First-principles data

r²SCAN predicts that ZrNb3Mo2C3 [P3m1] has a volume of 13.9 A^3/atom.

PBEsol predicts that rock-salt barium telluride [Fm-3m] has a G_VRH of 17.83 GPa, a Hill-averaged Young's modulus of 45.15 GPa, an elastic stiffness constant C11 of 78.33 GPa, an elastic stiffness constant C12 of 9.01 GPa and an elastic stiffness constant C44 of 11.04 GPa.

r²SCAN gives Ti2WMoC4 [C2/m] ((001)-plane biaxial strain: +1%) a distance from titanium to the furthest atom in its first coordination sphere of 2.184 Å and a (001) out-of-plane strain of -0.504 %.

PBE gives Ti4CN3 [Cmmm] ((010)-plane biaxial strain: -0.8%) a DOS within ~0.2 eV of E_F of 0.351 states/eV per atom.

PBE predicts that an isolated sheet of HfZrTaS6 (strained +1.5% along both in-plane axes) has a DOS within ~0.2 eV of E_F of 0.363 states/eV per atom, a strain energy E_s of 4.737 meV/atom and an average in-plane stress (tensile positive) of 1.381 N/m.

WC predicts that CuGaCl2Br2 [Cm] has a computed smallest direct gap of 0.648 eV.

PBE gives InGaAlAs3 [P3m1] ((0001)-plane biaxial strain: -1.5%) a (0001) out-of-plane strain of 0.686 %.

PET-OMat-S (machine-learned potential) gives K2In2IClBr2 [P4mm] (remark: without LO-TO splitting) a highest optical phonon frequency at Γ of 137 cm-1.

LDA predicts that In4ScAlN6 [P3m1] (under 5 GPa) has a computed energy gap of 0.78 eV.

PBEsol predicts that an isolated sheet of HfVSe4 has an a of 3.515 Å, a cell parameter along the b axis of 6.104 Å, an average nearest-neighbor distance ⟨d_NN⟩ of 2.540 Å and a thickness t measured between outermost atomic centres of 3.227 Å.

LDA gives LuIn2Bi2As [P-6m2] (under 1.5 GPa) a DOS within ~0.2 eV of E_F of 0.068 states/eV per atom.

PBE predicts that HfZrGe2O8 [I-4] (remark: doubtful: it includes the strain energy of another functional's geometry) has an E_f of -2.52 eV/atom.

PBE gives La4MnOS6 [P63mc] (remark: not the ground state) a lowest zone-centre optic mode frequency (negative when imaginary) of 27.51 cm-1.

GW (G0W0 from PBE) predicts that ordered Hf0.5Ti0.5O2 [P-4m2] (in the unit cell of HfZrO4) has a computed smallest direct gap of 3.594 eV.

LDA gives ordered WS0.25Se1.75 [Cm] (uniaxially strained by +1.5% along [100]) a volume of 19.6 A^3/atom.

SevenNet-l3i5 (machine-learned potential) predicts that Hf2V3N5 [R-3m] has a volume of 9.9 A^3/atom.

PW91 gives β-lead dioxide [P42/mnm] (uniaxial ε_[001] = -3%, ε_⊥ = 0) a lowest zone-centre optic mode frequency (negative when imaginary) of -120.6 cm-1.

RPBE gives Ga2BP3 [Imm2] (+1.5% biaxial strain in the (001) plane) a hole effective mass (harmonic mean over directions) of 0.247 m_0.

PBEsol predicts that zirconium silicate (ZrSiO4) [Cmmm] (in the unit cell of ZrGeO4) (remark: doubtful) has an orientationally averaged electronic relative permittivity ε_r,∞ of 4.732. Measurements on unstrained ZrSiO4 (phase not stated) find an electronic permittivity of 3.8 (from refractive index squared).

GW (G0W0 from LDA) predicts that rock-salt cesium chloride has a computed smallest direct gap of 7.627 eV. Experimentally, CsCl (Pm-3m) has a band gap of 8.3 eV.

LDA predicts that Ga2Al3PSb4 [R3m] ((0001)-plane biaxial strain: +1%) has a strain energy E_s of 2.173 meV/atom and a mean in-plane stress σ_∥ (positive = tensile) of 1.264 GPa.

SevenNet-l3i5 (machine-learned potential) gives Mn3Ga [Pm] (remark: doubtful) a volume of 12.0 A^3/atom.

LDA gives NiSnI6 [R3] a net magnetization of 0.25 Bohr magnetons per atom.

PBE gives an isolated sheet of GeBiGaSe4 (in the unit cell of GeBiSbSe4) a computed smallest direct gap of 0.748 eV.

PBE predicts that SiCO4 [P4/nbm] has a mass density of 4.153 g/cm^3, an average nearest-neighbor distance ⟨d_NN⟩ of 1.526 Å, an a of 4.631 Å, a c-axis length of 3.881 Å and a ⟨d_NN⟩ (Si site, 8-fold coordination) of 1.999 Å.

PBE predicts that VHfTaC3 [P-3m1] (P-3m1 configuration, 0% heteroatomic pairs) has a volume of 11.0 A^3/atom.

r2SCAN+D3(BJ) gives ZrSSe [P3m1] a computed smallest direct gap of 1.567 eV.

HSE06@PBE predicts that Ba2SrSn3O9 [P4/mmm] ((001)-plane biaxial strain: -1.5%) has a computed energy gap of 3.06 eV.

PBE gives Ga3In3N4As2 [Cm] a volume of 17.5 A^3/atom.

SCAN predicts that Sn2C3Si3 [Cm] has a DOS within ~0.2 eV of E_F of 0.099 states/eV per atom.

rev-vdW-DF2 gives WSeTe [P63mc] a hole effective mass (harmonic mean over directions) of 1.033 m_0.

PET-OMat-S (machine-learned potential) gives Ti2NbVO8 [Pmmm] (-1.5% biaxial (001) strain at constant perpendicular cell length) a strain energy E_s of 9.310 meV/atom and a mean in-plane stress σ_∥ (positive = tensile) of -9.218 GPa.